DFT-LDA predicts that neutral B at an interstitial site (B_i) in Au3In4 (C2/m) (28 atoms per supercell) has a near-Fermi-level density of states (DOS, window half-width ≈ 0.4 eV) of 0.364 states/eV per atom.
HSE06 hybrid DFT gives the (100) surface of CaMgGe (Pnma) (11.1 Å thick film) a calculated smallest valence-to-conduction band gap at the same k-point of 0.415 eV.
PBE0 gives Ta substituting for Ti (Ta_Ti) (site 2 of 3) in Na2Ti6O13 (P-1) (1 in every 12 substituted) a calculated width of the largest electronic gap close to EF of 3.975 eV, a calculated ε(lowest unoccupied) − ε(highest occupied) of 1.106 eV, a total magnetization of the cell of 1 Bohr magnetons and a highest spin moment of any atom of 0.333 Bohr magnetons. In the lab, undoped Na2Ti6O13 (C2/m) shows a band gap of 3.5 eV (powder).
DFT (PBEsol) gives VRuTe3 (R-3) a near-Fermi-level density of states (DOS, window half-width ≈ 0.4 eV) of 0.672 states/eV per atom, a near-EF spin polarization of 42.21 %, a G_VRH of 33.85 GPa, a Hill Young's modulus EH of 88.59 GPa, an elastic tensor component C11 of 110.1 GPa and an elastic tensor component C12 of 55.66 GPa.
HSE12s predicts that a neutral Mg-on-Sc antisite in MgSc2InN (P4/mmm) (30-atom cell) has a near-Fermi-level density of states (DOS, window half-width ≈ 0.4 eV) of 0.182 states/eV per atom.
HSE03 gives the (010) surface of Cd2ZnSeTe2 (Cm) (6.6 Å thick film) a calculated smallest valence-to-conduction band gap at the same k-point of 2.212 eV.
DFT (PBEsol) gives Ba3Ga2Al3 (P6_3/mmc) a near-Fermi-level density of states (DOS, window half-width ≈ 0.4 eV) of 0.470 states/eV per atom.
PBEsol+DMFT gives the (010) surface of Nb8Ir (Fmmm) (9.7 Å thick film) a largest screened d-shell local moment in the paramagnetic phase of 0.300 Bohr magnetons, a max. d-shell μ_inst of 1.831 Bohr magnetons and a quasiparticle mass enhancement factor m*/mb of 1.139.
HSE06 hybrid DFT gives Co substituting for Mg (4-fold site) in Mg9Si5 (P63/m) (1 in 18) a near-Fermi-level density of states (DOS, window half-width ≈ 0.4 eV) of 0.199 states/eV per atom.
DFT (PBEsol) gives Se substituting for Ga in wurtzite GaP (P63mc) (6.25% Se) a total magnetization of the cell of 1 Bohr magnetons and a highest spin moment of any atom of 0.220 Bohr magnetons.
DFT-LDA predicts that neutral Ti on the Au site (Ti_Au) in Ti3Ru2Au (P4/mmm) (24 atoms per supercell) has a near-Fermi-level density of states (DOS, window half-width ≈ 0.4 eV) of 0.809 states/eV per atom.
HSE06 hybrid DFT predicts that neutral As on the In site (As_In) (site 3 of 4) in In4Al2P3As3 (Pmm2) (24-atom cell, chemical potentials of the pure elements) (remark: doubtful: it includes the strain energy of another functional's geometry) has an E_form of 2.14 eV.
r2SCAN meta-GGA gives a (100) thin film of Fe4Ni5 (~11 Å thick ({110} of the parent cubic lattice), outermost Fe replaced by Ru) a net spin moment of 1.63 μB/atom.
PET-OMat-S+D3(BJ) (machine-learned potential) gives SbSe2 (C2/m) a cell volume per atom of 26.1 Å3/atom.
r2SCAN meta-GGA gives Fe substituting for Al (next to 4 Al and 8 Ni) in Ni5Al3 (Cmmm) (1 in 12) a substitution energy E_sub of 1.41 eV.
r2SCAN meta-GGA predicts that La5In3O (Fmmm) has a near-Fermi-level density of states (DOS, window half-width ≈ 0.4 eV) of 0.847 states/eV per atom.
HSE06 hybrid DFT gives the (010) surface of Cu2HfS3 (P2_1/m) (5.5 Å thick film) a calculated energy band gap of 1.15 eV.
PET-OMat-S (machine-learned potential) predicts that Sc2Cu2Zn3 (C2/m) has a formation energy of -0.30 eV per atom.
DFT (PBEsol) predicts that Ba3Li2ZnCd3Ga6 (C2) has a cell volume per atom of 23.3 Å3/atom.
r2SCAN meta-GGA predicts that a neutral In vacancy (12-fold site) in CaPdIn5 (P4/mmm) (28-atom cell) has a mean outward NN displacement Δr around the defect of -0.053 Å and a maximum host-atom displacement of 0.093 Å.
r2SCAN meta-GGA gives neutral Li at an interstitial site (Li_i) in FePO4 (P-1) (36-atom cell, chemical potentials of the pure elements) an E_form of -2.59 eV.
r2SCAN+SOC gives Pb substituting for Al (Pb_Al) (12-fold site) in Ti2Co3Al3 (P4mm) (1 in every 12 substituted) a substitution energy E_sub of 1.89 eV.
DFT (PBEsol) gives neutral Ga on the Hf site (Ga_Hf) (4-fold site) in Hf6ZnGa2 (P-62m) (27 atoms per supercell) a near-Fermi-level density of states (DOS, window half-width ≈ 0.4 eV) of 0.841 states/eV per atom.
optB88-vdW gives wurtzite CdTe (P6_3mc) a calculated width of the largest electronic gap close to EF of 0.546 eV and a calculated ε(lowest unoccupied) − ε(highest occupied) of 0.546 eV. Experiment gives CdTe (P63mc) a band gap of 1.47 eV (film, UV-Vis absorption).